DFT results

VCoSi (space group F-43m) by DFT (PBE) → lattice constant a 5.417 Å, density 5.765 g/cm³, mean distance to the nearest neighbour 2.346 Å, shortest distance between two atoms 2.346 Å
ordered CdSe₀.₇₅S₀.₂₅ (space group P4̄3m) by DFT (r2SCAN) → bulk modulus 54 GPa
Li₂Nb₂N₃F₃ (space group C2) by DFT (r2SCAN) → electron effective mass 1.55 m_e
(001) FeSi-type ruthenium monosilicide surface (space group P2₁3), 9.4-Å-thick slab by SCAN → work function 4.64 eV
GaAlIn₂O₆ (space group Cm) by DFT (PBE) (remark: doubtful) → hole mass (harmonic mean over directions) 2.934 m_e
rock-salt TiN (space group Fm-3m), (110) surface, 10.4 Å film by DFT (PBE) → work function 3.12 eV [measured: TiN (Fm-3m): work function 4.7 eV]
Li₄NF (space group I4₁/a), nitrogen-site carbon (C_N), 1 out of 8 by DFT (PBEsol) → theoretical widest gap near the Fermi level 1.287 eV, theoretical gap between filled and empty levels 0.196 eV
PtNiSi2 (space group P4mm) by revPBE → density of states within about 0.2 eV of the Fermi level 0.255 states/eV per atom
(110) chalcopyrite silver gallium sulfide surface (space group I4̄2d), 4.0-Å-thick slab by HSE06@PBE → theoretical band gap 3.64 eV [measured: bulk AgGaS2 (I-42d): band gap 2.73 eV]
SrCaGe (space group Pnma), (001) surface, 4.6 Å film by DFT (PBE) → surface energy 0.46 J/m2
MgO (space group Fm-3m), (001) surface, 8.5 Å film by HSE06@PBE → electron affinity 1.48 eV [measured: MgO (Fm-3m): electron affinity 1 eV]
(010) AgAlSSe surface (space group Cc), 4.2-Å-thick slab by PBE0@PBE → theoretical smallest direct gap 4.725 eV
TaNbW₂SSe₇ (space group Pm) by GFN1-xTB (tight binding) → density of states within about 0.4 eV of the Fermi level 0.477 states/eV per atom, shear modulus (Hill average) 24.66 GPa, Young's modulus (Hill average) 64.42 GPa, highest zone-centre vibration of the computed cell 387.6 cm⁻¹, Poisson's ratio (Hill average) 0.306
IrPtSi2 (space group P21/m) by MACE-MPA-0 (machine-learned potential) (remark: without LO-TO splitting) → highest zone-center phonon 409 cm-1
SnSeS, nanosheet by r2SCAN+D3(BJ)-ATM (remark: doubtful: the cell and its end members may not have kept one structure) → energy of mixing from SnS2 and SnSe2 as such sheets 6.238 meV/atom
PdNi (space group P6̄m2), nickel-site gold (Au_Ni), 1 out of 18 by DFT (PBEsol) → density of states within about 0.4 eV of the Fermi level 1.623 states/eV per atom, spin polarisation near the Fermi level -60.29 %, largest spin moment on one atom 0.785 μB
ordered Mg₀.₅Zn₀.₅Se (space group R3̄m), selenium-site phosphorus (P_Se), 1 out of 26 by r2SCAN+rVV10 → theoretical widest gap near the Fermi level 0.828 eV, theoretical gap between filled and empty levels 0.000 eV
zinc silicate (space group I4̄2d), neutral zinc vacancy (V_Zn), relative to the pure elements, supercell of 28 atoms by MACE-MPA-0+D3(BJ) (machine-learned potential) → formation energy 5.89 eV
CaHfO2F2 (space group R3m), (11-20) surface, 3.7 Å film by DFT (PBE) (remark: doubtful: it includes the strain energy of another functional's geometry) → surface energy 0.60 J/m2
ordered PtGe₀.₅Si₀.₅, (001)-oriented film, about 11 Å thick, orientation given in the ordered crystal's axes, with lead in place of the outermost silicon by HSEsol → theoretical band gap 0.00 eV
YInV₂O₈ (space group I4̄), neutral oxygen vacancy (Vac_O) (3-fold site), simulation box of 24 atoms by PBEsol+U → net spin moment of the cell 2 μB, largest spin moment on one atom 1.114 μB
(112̄0) Zr₂CN surface (space group R3̄m), 9.8-Å-thick slab by DFT (r2SCAN) (remark: doubtful: it includes the strain energy of another functional's geometry) → surface energy 3.22 J/m2
4H-tin disulfide, nanosheet, 1 monolayer by PBE0@PBE → electron affinity 4.59 eV [measured: SnS2 (P-3m1): electron affinity 4.16 eV (single crystal, 300 K, slight surface contamination, possible band bending, XPS and IPES)]
technetium, (0001)-oriented film, around 9 angstroms thick, outermost technetium swapped out for iron by DFT (LDA) → density of states within about 0.2 eV of the Fermi level 1.934 states/eV per atom, spin polarisation near the Fermi level -58.67 %, largest spin moment on one atom 2.740 μB